Simulation summary

Sn2Si3C3 (Pm) / HSE06 hybrid DFT / softest optical mode frequency at q = 0 (negative if unstable) 87.49 cm⁻¹
Zr₃Au₂Ga (P4/mmm) / HSE03+SOC / density of states within about 0.2 eV of the Fermi energy 0.693 states/eV per atom
B20 NiSi, -1% (001) biaxial strain / MACE-MPA-0 (machine-learned potential) / mean atomic volume 11.1 Å3/atom [observed: unstrained NiSi (Pnma): volume 12.15 Å³/atom (diffraction)]
Y₆Al₂O (Fm3̄m) / r2SCAN meta-GGA (remark: doubtful: the average over energy may be far from the value at the Fermi level itself, and can even change the other way) / density of states within about 0.2 eV of the Fermi energy 0.868 states/eV per atom
In2Al3N5 (R3m), at 5 GPa / DFT (PBEsol) / mean atomic volume 12.0 Å3/atom
PdSe₆Br₂ (P1̄) / r2SCAN+rVV10 / softest optical mode frequency at q = 0 (negative if unstable) 51.16 cm⁻¹
ZnAl₂SiP₄ (I4̄2m) / r2SCAN meta-GGA (remark: without LO-TO splitting) / highest phonon wavenumber at q = 0 (without LO–TO splitting) 477 cm⁻¹
Cu₄HfTe₄ (I4̄2m) / r2SCAN+SOC / me* 0.77 m_e